Calculations on Sc4La3BiO12 (space group P1) (under biaxial strain of +2% in the (001) plane, other dimensions fixed) with HSE06 yield a calculated lowest direct bandgap of 4.777 eV. With HSE06, we obtain for GaAl3N3P (space group Amm2) a calculated lowest direct bandgap of 0.403 eV and a reciprocal of the direction-averaged inverse hole effective mass of 0.335 mₑ. As measured, unstrained Bi2Te2Se (R-3m) has a band gap of 0.3 eV. Calculations on tetradymite-type Bi2Te2Se (space group R-3m) (+3% uniaxial strain along [1-100], other dimensions held) with evGW@r²SCAN yield a calculated lowest direct bandgap of 0.628 eV. With GW (G0W0 from PBE), we obtain for ordered CaS0.5Se0.5 (space group P-4m2) a calculated lowest direct bandgap of 4.641 eV. Calculations on Au2Ga2GeO6 (space group C2/m) (at a pressure of 9 GPa) with optPBE-vdW yield a calculated lowest direct bandgap of 0.323 eV. As measured, unstrained MgO (rock-salt, Fm-3m) has a band gap of 7.8 eV (approximate). With HSE06, we obtain for h-MgO (under biaxial strain of +1.5% in the (11-20) plane, other dimensions fixed) a calculated lowest direct bandgap of 4.864 eV, an energy relative to the unstrained structure of 4.645 meV per atom and a ⟨σ∥⟩ (tension positive) of 4.524 GPa. With rev-vdW-DF2, we obtain for B3N2Sb (space group R32) a calculated lowest direct bandgap of 1.046 eV. In experiments on MgSiO3 (enstatite, Pbca), the band gap is 8.8 eV (300 K, normal-incidence specular reflectance). Calculations on MgSiO3 (space group Pmma) with HSE06+D3(BJ) yield a calculated lowest direct bandgap of 6.647 eV and a reciprocal of the direction-averaged inverse hole effective mass of 1.940 mₑ. Calculations on tetragonal PbTiO3 (under biaxial strain of +4.5% in the (110) plane, other dimensions fixed) with HSE06 (remark: doubtful: it relaxed to a cell whose proportions differ from the given one's by over 8%) yield a calculated lowest direct bandgap of 4.059 eV, an energy relative to the unstrained structure of 27.03 meV per atom and a ⟨σ∥⟩ (tension positive) of 6.973 GPa. With HSE06, we obtain for ordered In0.6Ga0.4As (space group R3m) a calculated lowest direct bandgap of 0.423 eV. With rev-vdW-DF2, we obtain for Pb3PtS7Te (space group R3m) (remark: doubtful: the gap is so narrow that the bands may be crossed or inverted) a calculated lowest direct bandgap of 0.077 eV. When BaSrMo2O8 (alloy, I41/a) is measured, the band gap is 4.71 eV (nanostructure, UV-visible absorption). With N12, we obtain for BaSrMo2O8 (space group Pm) a calculated lowest direct bandgap of 4.053 eV.